Calculated properties

1. Ba2Y2Sn2O (space group I4/mmm): WC calculated bandgap 0.00 eV
2. Ge5Si3C6 (space group Cm), +1% biaxial strain in the (001) plane: r2SCAN meta-GGA calculated bandgap 0.00 eV
3. delta-AuSn: CHGNet 0.3.0 (machine-learned potential) V/N 24.0 A^3/atom; vs experiment: volume = 22.35 Å³/atom (diffraction)
4. ordered Si₀.₅Ge₀.₅ (space group I4̄m2): r2SCAN meta-GGA density of states within about 0.2 eV of the Fermi energy 0.337 states/eV per atom, avg. Fermi velocity vF 13.57 10⁵ m/s
5. Ba1 La1 Mn2 S5 (space group P4/mmm), +1.5% biaxial strain parallel to (001), zero out-of-plane strain: HSE06 hybrid DFT highest spin moment of any atom 4.204 μB
6. ordered InMo₀.₅W₀.₅N₃ (space group R3): r2SCAN meta-GGA strong-absorption edge at α = 10 × 10⁴ cm⁻¹ 2.191 eV, spectral reflectance at 589 nm 39.50 %, refractive index n (λ = 589 nm) 4.369, refractive index n (λ = 193 nm) 2.144, extinction coefficient at 193 nm 1.621
7. Li1 S3 Ta1 (space group Pnma): DFT (PBEsol) lowest optical phonon frequency at Γ (imaginary shown as negative) -141.0 cm-1
8. bismuth iridate (Bi₂Ir₂O₇) (space group Fd3̄m), (111) in-plane biaxial strain of -1.5%: r2SCAN-L V/N 12.6 A^3/atom
9. F6 N1 O2 Ta1 (space group C2/m), at a pressure of 1 GPa: r2SCAN meta-GGA calculated bandgap 4.32 eV
10. C₆H₆N₄O₂ (space group P1̄), (001) in-plane biaxial strain of +3%: DFT-LDA calculated smallest direct gap 2.348 eV
11. Be2 Hg1 Se5 Zn2 (space group R3m), under uniaxial strain of -0.75% in the [112̄0] direction: DFT (PBEsol) V/N 21.3 A^3/atom
12. Nb1 Se7 Te1 W3 (space group P3m1): r2SCAN+rVV10 density of states within about 0.4 eV of the Fermi energy 0.261 states/eV per atom